Computed values

PET-OMAD-S (machine-learned potential) run on Zn4Se3Te (space group Cm), +3% uniaxial strain along [010] finished: average volume per atom = 24.0 A^3/atom
SevenNet-0+D3(BJ) (machine-learned potential) run on Ru₂SnSeS₂ (space group Pc, #7), +2% biaxial strain in the (010) plane finished: average volume per atom = 17.6 A^3/atom
PET-OMat-S (machine-learned potential) run on In₃P₂As (space group I4̄m2, #119) finished: average volume per atom = 27.5 A^3/atom
PBE run on LaIrIn₅ (space group P4/mmm, #123), +0.8% biaxial strain in the (001) plane finished: average volume per atom = 25.2 A^3/atom
PBEsol run on SrSn₃Te₄ (space group Pm3̄m, #221) finished: average volume per atom = 33.6 A^3/atom
EAM (force field) run on Fe (elemental iron) (space group Im3̄m, #229), +0.8% biaxial strain in the (001) plane finished: average volume per atom = 11.7 A^3/atom; vs observed: unstrained Fe (Im-3m): volume 11.64 Å³/atom (10 K, diffraction)
r²SCAN run on VNbCB (space group R3m, #160) finished: average volume per atom = 10.6 A^3/atom
PET-OMat-S (machine-learned potential) run on SiC3 (space group Imm2), +1% uniaxial strain along [100] finished: average volume per atom = 8.2 A^3/atom
PBE+U run on CsMnZn₃F₉ (space group P6̄c2, #188) finished: average volume per atom = 20.2 A^3/atom
PBE run on Dy₂Fe₁₄Al₃ (space group R3̄m, #166) finished: average volume per atom = 13.7 A^3/atom
MACE-MPA-0 (machine-learned potential) run on ordered Co₂Hf₀.₅Zr₀.₅Si₂ (space group C2/m, #12), +3% uniaxial strain along [100] finished: average volume per atom = 13.7 A^3/atom
rev-vdW-DF2 run on PdBr₂ (palladium dibromide) (space group R3̄m, #166) finished: average volume per atom = 23.8 A^3/atom; vs observed: PdBr2 (C2/c): volume 27.39 Å³/atom (diffraction)
PBEsol run on La₂NiAlO₆ (space group P4/mmm, #123) finished: average volume per atom = 10.8 A^3/atom
MACE-MPA-0 (machine-learned potential) run on CaLa₂HfO₆ (space group P2₁/c, #14) finished: average volume per atom = 14.7 A^3/atom
r²SCAN run on ordered Rb₀.₅K₀.₅CaF₃ (space group Fm3̄m, #225) finished: average volume per atom = 17.5 A^3/atom
MACE-MPA-0 (machine-learned potential) run on SrTiO3 (space group Amm2) finished: average volume per atom = 12.4 A^3/atom; vs observed: SrTiO3 (Pm-3m): volume 11.85 Å³/atom (diffraction)